Simulation summary

InAlN2 (Pmc21) by PET-OMat-S (machine-learned potential) → heat of formation -0.68 eV atom⁻¹
RuCoNiSi6 (I4mm) by SevenNet-0 (machine-learned potential) → heat of formation -0.43 eV atom⁻¹
HfTiTe4 (P-3m1) by rev-vdW-DF2 → heat of formation -0.76 eV atom⁻¹
HfTiO4 (I41/amd) by PBEsol → heat of formation -3.31 eV atom⁻¹ [measured: HfTiO4 (orthorhombic alpha-PbO2 type, disordered, Pbcn): formation enthalpy -2034 kJ/mol (powder, 298 K, oxide-melt solution calorimetry with tabulated oxide enthalpies)]
Te2Ta2Se9 (Fdd2) by r2SCAN (remark: doubtful: it includes the strain energy of another functional's geometry) → heat of formation -0.32 eV atom⁻¹
Zr3Si3N8 (P-6) by PBE (remark: doubtful: it includes the strain energy of another functional's geometry) → heat of formation -1.23 eV atom⁻¹
PbGe3 (P-4m2) by PBEsol → heat of formation 0.18 eV atom⁻¹
CaMgPt6O8 (Pm-3) by PBEsol → heat of formation -1.03 eV atom⁻¹
TiPtS4 (P2/m) by LDA (remark: doubtful: it includes the strain energy of another functional's geometry) → heat of formation -0.96 eV atom⁻¹
Zr3V2MnB6 (Immm) by PBE → heat of formation -0.23 eV atom⁻¹
BaNbMnAs2 (I-4m2) by PBEsol → heat of formation -0.65 eV atom⁻¹
CoPt (Pm-3m) by WC → heat of formation 0.12 eV atom⁻¹ [measured: CoPt (P4/mmm): formation enthalpy -25 kJ/mol (thermochemical compilation)]
TaVS5 (I4mm) by LDA → heat of formation -0.55 eV atom⁻¹
WMoS2Se2 (P-6m2) by PBE+D3(BJ) → heat of formation -0.80 eV atom⁻¹
Re2SSe3 (Cm) by r2SCAN (remark: doubtful: it includes the strain energy of another functional's geometry) → heat of formation -0.41 eV atom⁻¹
Ge2VAsS5 (P3m1) by rVV10 → heat of formation -0.46 eV atom⁻¹
MgCdZn2S4 (P3m1) by PBEsol+D3(BJ) (remark: doubtful: it includes the strain energy of another functional's geometry) → heat of formation -0.93 eV atom⁻¹
MoReS2Se2 (P-6m2) by PBE (remark: doubtful: it includes the strain energy of another functional's geometry) → heat of formation -0.48 eV atom⁻¹
SnSi5 (P3m1) by r2SCAN → heat of formation 0.11 eV atom⁻¹
K2ZrWO6 (P4/mmm) by PBE (remark: doubtful: it includes the strain energy of another functional's geometry) → heat of formation -2.43 eV atom⁻¹
LiNa2SbI6 (P4/m) by MS2 (remark: doubtful: it includes the strain energy of another functional's geometry) → heat of formation -0.92 eV atom⁻¹
HfTaCSi (R3m) by r²SCAN+rVV10 (remark: doubtful: it includes the strain energy of another functional's geometry) → heat of formation -0.59 eV atom⁻¹
Cu5S4Te (Cm) by PBEsol → heat of formation -0.17 eV atom⁻¹
SnGe7Si4 (P3m1) by r²SCAN+rVV10 (remark: doubtful: it includes the strain energy of another functional's geometry) → heat of formation 0.08 eV atom⁻¹